First-principles data

According to TM, L12-ordered CoPt$_3$ has a magnetic moment of 0.69 Bohr magnetons per atom. When it is measured, the saturation moment per atom is 0.7 μB.

According to DFT-LDA, Ag$_2$B$_2$SeTe$_3$ (C2, No. 5) (+3% biaxial strain in (001), no Poisson relaxation) has a strain energy per atom of 16.47 meV per atom and a mean in-plane stress σ$_∥$ (positive = tensile) of 4.014 GPa.

According to PET-OMat-S (machine-learned potential), TiTaNb$_2$N$_4$ (P4mm, No. 99) has a cell volume per atom of 10.7 A^3/atom.

According to GGA-PBEsol, HfTi2Au2NiAl3 (Amm2) (on the lattice of HfTi2Rh2NiAl3) has a mean density of states in a window of roughly ±0.2 eV centred on E$_F$ of 0.694 states/eV per atom.

According to HSEsol, SrBePH (P3m1) (on the lattice of CaBePH) has a computed band gap of 1.80 eV.

At the G0W0+BSE level, barium hexafluorotitanate (BaTiF$_6$) (R$\bar{3}$m, No. 166) (+2.4% [11$\bar{2}$0] uniaxial strain, lateral dimensions fixed) shows an E$_b$^exc of the direct-exciton ground state of 3.097 eV, an energy of the lowest optically active exciton of 6.219 eV and a refractive index n at 589 nm with electron-hole interaction of 1.599.

At the r²SCAN level, GaPV$_2$O$_8$ (C2/m, No. 12) shows a density ρ of 4.202 g/cm^3, an average nearest-neighbor distance ⟨d$_{NN}$⟩ of 1.711 Å, a cell parameter a of 8.294 Å, a b-axis length of 5.465 Å, a lattice constant c of 5.766 Å and a conventional-cell β of 91.50 °.

According to GGA-PBEsol, TaNi (P4/nmm, No. 129) has a (ρλ)_avg over directions of 10.20 10⁻¹⁶ Ω m², a (ρλ)_ab of 9.060 10⁻¹⁶ Ω m², a ρ$_{0λ}$ along c of 13.61 10⁻¹⁶ Ω m², a Voigt-Reuss-Hill Poisson ratio ν$_{VRH}$ of 0.332, an isotropic aggregate V$_P$ of 4.949 km/s and a v$_t$ (polycrystal) of 2.480 km/s.

According to AM05, Mg2Hg4Se5S (Cm) (+0.75% biaxial strain in the (100) plane) has a computed smallest valence-to-conduction band gap at the same k-point of 0.276 eV.

At the LDA+SOC level, Cd$_2$GeSiAs$_4$ (I$\bar{4}$, No. 82) (at 1.5 gigapascals) (remark: doubtful: the gap is so narrow that the bands may be crossed or inverted) shows a computed smallest valence-to-conduction band gap at the same k-point of 0.035 eV.

At the optPBE-vdW level, HfZrSe$_2$Te$_2$ (Cm, No. 8) (biaxially strained by +3% in the (100) plane) shows a cell volume per atom of 30.5 A^3/atom.

According to PET-OMAD-S (machine-learned potential), TaTi$_4$C$_5$ (I4/m, No. 87) has a bulk modulus B$_0$ of 258 GPa.

According to HSE, Pt$_5$Rh (P4/mmm, No. 123) (remark: doubtful: it includes the strain energy of another functional's geometry) has a heat of formation of 0.00 eV atom⁻¹.

According to vdW-DF3-opt1, BSi$_2$P (I$\bar{4}$2d, No. 122) (at 4 gigapascals) (remark: without LO-TO splitting) has an ω$_{max}$(Γ) of 785 cm^-1.

At the WC level, KCaAs (P4/nmm, No. 129) shows a heat of formation of -0.95 eV atom⁻¹.

According to GGA-PBEsol, BaCaS2O8 (R-3) has an elastic modulus C$_{13}$ of 37.15 GPa, an elastic modulus C$_{33}$ of 61.53 GPa, an elastic modulus C$_{44}$ of 37.72 GPa, a Voigt-Reuss-Hill Poisson ratio ν$_{VRH}$ of 0.278, an isotropic aggregate V$_P$ of 4.801 km/s and a v$_t$ (polycrystal) of 2.663 km/s.

According to HSE, Cd$_5$STe$_4$ (R3m, No. 160) has a computed band gap of 1.12 eV.

According to r²SCAN, ZrNbMn$_2$ (P4/mmm, No. 123) (remark: without LO-TO splitting) has an ω$_{max}$(Γ) of 262 cm^-1.

According to GGA-PBEsol, CaZrIr$_2$ (P4/mmm, No. 123) (biaxially strained by -4.5% in the (001) plane) has a strain energy per atom of 56.26 meV per atom and a mean in-plane stress σ$_∥$ (positive = tensile) of -10.78 GPa.

At the PET-OMat-S (machine-learned potential) level, MgPt$_4$PdSb (P4/mmm, No. 123) shows a lowest zone-centre optic mode frequency (negative when imaginary) of 65.22 cm^-1.

At the r2SCAN+rVV10 level, Hf4N (Cmmm) (on the lattice of Ti4N) shows a mean density of states in a window of roughly ±0.2 eV centred on E$_F$ of 0.436 states/eV per atom.

At the r²SCAN level, BeZnS$_2$ (Pmn2$_1$, No. 31) (remark: doubtful) shows a hole eff. mass (directional harmonic avg.) of 0.734 m0.

According to r²SCAN, NiPt$_2$Cu$_2$Ga (P2/m, No. 10) has a cell volume per atom of 13.0 A^3/atom.

At the HSE03 level, Au4Ag2ZnCd (I4/mmm) shows a mean density of states in a window of roughly ±0.2 eV centred on E$_F$ of 0.226 states/eV per atom.

According to DFT-LDA, CsRb$_2$Au$_3$As$_2$ (R$\bar{3}$m, No. 166) has a cell volume per atom of 27.3 A^3/atom.

According to r²SCAN, Cd$_2$Mg$_5$S$_7$ (R3m, No. 160) has a lowest zone-centre optic mode frequency (negative when imaginary) of 27.56 cm^-1, an average high-frequency dielectric constant of 4.186, an isotropically averaged refractive index n(λ → ∞) of 2.046 and an optical anisotropy Δn (n$_e$ − n$_o$) of -0.012.

At the vdW-DF2 level, ScAgAlSn (Pmmm, No. 47) shows a lowest zone-centre optic mode frequency (negative when imaginary) of 40.20 cm^-1.

According to r²SCAN, CsSnCl3 (Pnma) has a heat of formation of -1.65 eV atom⁻¹.

According to HISS, SrLiAs (P6$_3$/mmc, No. 194) has a θ$_D$^el of 349.5 K.

According to v2-sregTM, TaCo$_2$Ga (Fm$\bar{3}$m, No. 225) has a magnetic moment of 0.50 Bohr magnetons per atom.

At the GGA-PBEsol level, Cu$_2$GaAlS$_2$Se$_2$ (C2, No. 5) (remark: without LO-TO splitting) shows an ω$_{max}$(Γ) of 412 cm^-1.

At the r²SCAN level, Hf$_2$VTiN$_4$ (Pmm2, No. 25) (at the lattice parameters of Hf$_2$ZrTiN$_4$) shows a mean density of states in a window of roughly ±0.2 eV centred on E$_F$ of 0.305 states/eV per atom, a spin polarization P close to the Fermi level of -21.53 % and a maximum local spin moment of 1.939 μ_B.